formula; symmetry; case; method; remark; maximum zone-center phonon frequency (no LO-TO splitting) [cm⁻¹]; experiment
W3Nb2; I4/mmm, no. 139; -; PBEsol; without LO-TO splitting; 256; -
Al3PAs2; P3m1, no. 156; -; PBEsol; without LO-TO splitting; 426; -
D022 vanadium trialuminide; -; -1.6% [110] uniaxial strain; PBEsol; without LO-TO splitting; 420; -
LiIrIn2; Fm-3m, no. 225; -; PET-OMAD-S (machine-learned potential); without LO-TO splitting; 319; -
zinc-blende gallium monoarsenide; -; uniaxially strained by +2.4% along [110], zero transverse strain; bond-order (force field); without LO-TO splitting; 297; unstrained GaAs (F-43m): highest zone-centre phonon 268.2 cm⁻¹ (far-infrared ellipsometry)
Ti3NbN4; Pm-3m, no. 221; -; PBEsol; without LO-TO splitting; 583; -
SnGeSi4; I-4m2, no. 119; -; LDA; without LO-TO splitting; 473; -
RbYS2; R-3m; -; PBEsol; without LO-TO splitting; 269; -
ScGaAl2N4; P-42m, no. 111; -; PBE; without LO-TO splitting; 693; -
Mo3Ag; Cmmm, no. 65; -; SevenNet-0 (machine-learned potential); without LO-TO splitting; 150; -
stishovite (silicon(IV) oxide); P42/mnm, no. 136; -3.6% [110] uniaxial strain; PBEsol; without LO-TO splitting; 981; unstrained SiO2 (P42/mnm): highest zone-centre phonon 966.2 cm⁻¹ (Raman)
rock-salt sodium fluoride; -; -1% [111] uniaxial strain; PBEsol; without LO-TO splitting; 246; unstrained NaF (Fm-3m): highest zone-centre phonon 250.5 cm⁻¹
ordered Ta0.5Nb0.5Si; P-6m2, no. 187; -; PBEsol; without LO-TO splitting; 460; -
HfMoCO; P3m1; -; PET-OMAD-S (machine-learned potential); without LO-TO splitting; 708; -
rock-salt AgBr; Fm-3m; at 4 GPa; PET-OMAD-S (machine-learned potential); without LO-TO splitting; 112; AgBr (Fm-3m) at ambient pressure: highest zone-centre phonon 85 cm⁻¹ (25 K, far-infrared reflection)
A15 V3Sn; -; -; PBE; without LO-TO splitting; 251; -
rhombohedral tetraaluminium tricarbide; -; -; PBEsol; without LO-TO splitting; 858; highest zone-centre phonon 864 cm⁻¹ (the highest of six Raman-active modes, at room temperature, by Raman spectroscopy, on a powder)
Pd2BC2; I4/mmm, no. 139; -; PBEsol; without LO-TO splitting; 1541; -
BaMg2Sb2; P-3m1; -; PET-OMAD-S (machine-learned potential); without LO-TO splitting; 230; -
L12 NbRh3; -; -; PET-OMAD-S (machine-learned potential); without LO-TO splitting; 214; -
AlB2-type niobium diboride; -; -; PBE; without LO-TO splitting; 787; -
ordered Mg0.5Zn0.5Se; R3m, no. 160; -; PBEsol; without LO-TO splitting; 293; -
AlBP2; P-4m2, no. 115; -1.5% biaxial strain parallel to (110); LDA; without LO-TO splitting; 689; -
B2PSb; R3m, no. 160; -; PBEsol; without LO-TO splitting; 764; -
CdSnSeTe; P3m1, no. 156; -; PBEsol; without LO-TO splitting; 155; -
rock-salt BaS; Fm-3m; at 1.5 GPa; PET-OMAD-S (machine-learned potential); without LO-TO splitting; 155; BaS (Fm-3m) at ambient pressure: highest zone-centre phonon 150 cm⁻¹ (infrared reflection TO mode)
NiAg; I41/amd, no. 141; -; EAM (force field); without LO-TO splitting; 211; -
MgCuSn; F-43m; -; PBEsol; without LO-TO splitting; 230; -
MoRhAl2; P4/mmm, no. 123; -; r2SCAN; without LO-TO splitting; 399; -
TiWC; R3m, no. 160; -; MACE-MPA-0 (machine-learned potential); without LO-TO splitting; 599; -
ordered Sc0.5In0.5N; R3m, no. 160; -; PBEsol; without LO-TO splitting; 587; -
Ta2Mo2CN; I-4m2, no. 119; -; r2SCAN; without LO-TO splitting; 665; -